Computed values

compound  symmetry  system  measured  method  calculated band gap [eV]
Al3B2As5  I-4m2  -  -  optB88-vdW  0.69
Be2TeO  Cmmm  -  -  SOGGA11-X  2.48
ordered Cs0.5K0.5Br0.5I0.5  R3m  +2% strain applied along the [0001] axis  -  DD-r2SCANH  6.49
Al3Ga4NAs6  R3m  lattice fixed to that of Ga4Al3NP6  -  r2SCAN  0.37
ordered In0.25Al0.75P0.5Sb0.25As0.25  Amm2  at p = 4.5 GPa  -  HISS+SOC  0.54
GaSb  -  -  band gap 0.8 eV (80 K, optical absorption edge)  r2SCAN+D3(BJ)  0.50
CuIrLa2C  P4/mmm  -  -  HSE06  0.00
MgSe  P4_2/mnm  -  MgSe (zinc blende, F-43m): band gap 4.05 eV (300 K)  DSH  4.43
ZnMg5O6  P-4m2  at p = 3 GPa  -  SCAN  2.77
Zr3Te4  R-3m  -  -  HSE06  0.00
B2Cl3I3  Pm  at 4.5 GPa  -  evGW0@r2SCAN  4.62
MgSbS2I  C2/m  -  -  AK13  1.90
ordered Ge0.75Si0.25  P-4m2  -  -  TASK  0.89
Mo3NbTa2  P4/mmm  -  -  HSEsol  0.00
MoTa2CB2  Pm  -  -  vdW-DF3-opt1  0.00
LaSc2Ga3  P4/mmm  -0.8% biaxial strain in the (001) plane  -  rev-vdW-DF2  0.00